First-principles data

| formula | space group | case | method | remark | result | experimental value |
|---|---|---|---|---|---|---|
| ordered Hf0.5Ti0.5Ge2 | F222, #22 | - | r2SCAN meta-GGA | - | energy of formation -0.4 eV per atom | - |
| YGdH2O2 | P-4m2, #115 | temperature: 300 | Boltzmann equation in r²SCAN | without scattering by spins | mean lattice thermal conductivity at 300 K by the Boltzmann equation in r2SCAN 23.84 W/(m K); lattice thermal conductivity in r2SCAN at 300 K in the worst direction 21.6 W/(m K); ratio of the best direction's lattice thermal conductivity to the worst's at 300 K by the Boltzmann equation in r2SCAN 1.15 | - |
| AgTl2BrCl2 | Pnma, #62 | - | r2SCAN meta-GGA | - | volume 30 Å³ per atom | - |
| wulfenite (MoPbO4) | I41/a, #88 | temperature: 900, bands: hse06, carriers: electrons, doping: 19 | strained cells' levels (r²SCAN, without spin-orbit coupling) | - | electrons' deformation potential 0.4 eV | - |
| BiAsO3(100) slab | P-1, #2 | - | r²SCAN+D4 | - | surface energy 0.4 J/m² | - |
| iridium sulfide (Ir2S3) | Pbcn, #60 | - | r2SCAN meta-GGA | - | net moment 0.0 μB per atom | - |
| gamma-CoV2O6 | P-1 | - | r²SCAN+U | the magnetic order is undecided | net moment 0.3 μB per atom | saturation moment per atom 0.3222 μB (powder, in a saturating field, 2 K, magnetisation isotherm) |
| MgSc5B4N4 | R-3m, #166 | - | r2SCAN meta-GGA | - | bulk modulus 180 GPa | - |
| copper oxide (CuO) | P3221, #154 | - | r²SCAN+U | - | density 6.81 g/cm³; energy above competing phases 81 meV/atom | CuO (monoclinic, C2/c): density 6.4 g/cm³ (298 K) |
| nitratine (NaNO3) | - | - | r2SCAN meta-GGA | - | net moment 0.0 μB per atom | - |
| ScAlN2 | Pna21 | - | a fit to the RPA's screening (on r²SCAN's bands) | - | inverse range of the screening 1.38 Å⁻¹ | - |
| MoB2S4 | R3m, #160 | temperature: 400, grain: 100 | r²SCAN+rVV10 | - | lattice thermal conductivity along c at 400 K by the Boltzmann equation in r2SCAN 2.20 W/(m K) | - |